Calculated properties

compound; space group; case; method; theoretical lowest direct bandgap [eV]; measured
ordered Ga0.25Al0.75N; C2/m; -3% biaxial strain in the (001) plane, other dimensions held; HSE12; 6.177; Ga0.25Al0.75N (alloy, wurtzite, P63mc): band gap 5.25 eV (film, 300 K, deep-UV photoluminescence)
ordered Si0.5Sn0.25Ge0.25; Cc; +2% uniaxial strain along [001]; WC; 0.488; -
tetragonal YOF; -; -; GLLB-SC; 8.907; YOF (R-3m): band gap 7.2 eV (powder)
Zr3SnO8; P-43m; -; HSE06; 5.872; -